First-principles data

AgGaGe₅ [P4/mmm]
functional: HSE06
minimum optical phonon frequency ω_min at the Γ point (imaginary modes negative): -47.47 1/cm

LiHIBr [Cm]
functional: r²SCAN
static εr: 4.9

InSe [C2/m]
functional: r²SCAN+D3(BJ)
ΔHf: -0.64 eV per atom
measured: InSe (R3m): formation enthalpy = -118 kJ/mol (powder, 298 K, standard enthalpy from Barin's thermochemical tables)

Si4C3Ge [P-43m], at 6 GPa
functional: PET-OMAD-S (machine-learned potential)
remark: metallic, and in good metals electrons carry most of the heat; the lattice part leaves out scattering by electrons, so may be too high
average lattice thermal conductivity at room temperature: 78.67 W/mK
average lattice thermal conductivity of the isotopically pure crystal at room temperature: 95.81 W/mK

Pb2AsI [R-3m]
functional: PET-OMAD-S (machine-learned potential)
K0: 36 GPa

Ba₂Lu₂O₅ [P4/mmm]
functional: HSE06+BSE
refractive index n at 589 nm with electron-hole interaction: 2.073

BaAu₂Sn₂ [I4/mmm]
functional: r²SCAN
minimum optical phonon frequency ω_min at the Γ point (imaginary modes negative): 41.14 1/cm

FrCdICl₂ [P4/mmm]
functional: optPBE-vdW
remark: doubtful: the cell and its end members may not have kept one structure
excess enthalpy over a mechanical mixture of Pm3̄m FrCdCl₃ and Pm3̄m FrCdI₃: 38.09 meV atom⁻¹

Cs₂Hg₃Sn₂S₈ [P1̄]
functional: r²SCAN+rVV10
remark: doubtful: it includes the strain energy of another functional's geometry
ΔHf: -0.71 eV per atom

K₂NaCuF₆ elpasolite
functional: SCAN
theoretical E_gap: 2.28 eV

LiICl₂ [R3̄m]
functional: PET-OMat-S (machine-learned potential)
minimum optical phonon frequency ω_min at the Γ point (imaginary modes negative): -82.83 1/cm

CaRh₃SiGe [P6̄m2]
functional: r²SCAN
remark: doubtful
average DOS within approximately ±0.2 eV of the Fermi level: 0.278 states/eV per atom

MnAu2 [I4/mmm]
functional: MACE-MPA-0 (machine-learned potential)
remark: without LO-TO splitting
highest Γ-point phonon frequency: 160 1/cm

CrPt2 [Immm]
functional: r²SCAN+rVV10
remark: not the ground state; doubtful
average volume per atom: 13.8 Å³/atom

CuAl2Se3I [Cm], at 4 GPa
functional: r²SCAN
minimum optical phonon frequency ω_min at the Γ point (imaginary modes negative): 40.52 1/cm
direction-averaged optical dielectric constant: 6.037
polarization-averaged long-wavelength refractive index: 2.457

HgZn₂Se₃ [Cc]
functional: BEEF-vdW
direction-averaged hole mass mh (harmonic mean): 0.096 m0

MgCu2SiS4 [Pmn21], -1.2% biaxial strain in the (010) plane
functional: SCAN+rVV10
E_strain: 2.591 meV atom⁻¹
mean in-plane stress σ∥ (positive = tensile): -1.645 GPa

CaZn [Cmcm]
functional: MACE-MPA-0 (machine-learned potential)
average volume per atom: 26.3 Å³/atom

BeZnS2 [P3m1]
functional: PBEsol
remark: doubtful: two programs disagree under PBEsol
ne − no: 0.065

LiRuF₆ [P312], +1% biaxial strain parallel to (112̄0)
functional: DD-PBE0
theoretical E_gap: 6.10 eV

beta-molybdenum monoboride [Cmcm], +3.6% biaxial strain parallel to (100)
functional: r²SCAN
minimum optical phonon frequency ω_min at the Γ point (imaginary modes negative): 180.5 1/cm

MgLa2SiO6 [I4/m], +2.4% biaxial strain in the (001) plane
functional: r²SCAN
E_strain: 13.29 meV atom⁻¹
mean in-plane stress σ∥ (positive = tensile): 7.652 GPa

ZnHg₃SeTe₃ [R3m]
functional: B3PW91
theoretical min. direct gap: 0.734 eV

Cs₂RbKCl₄ [P2/m]
functional: r²SCAN+D3(BJ)
me*: 0.43 m0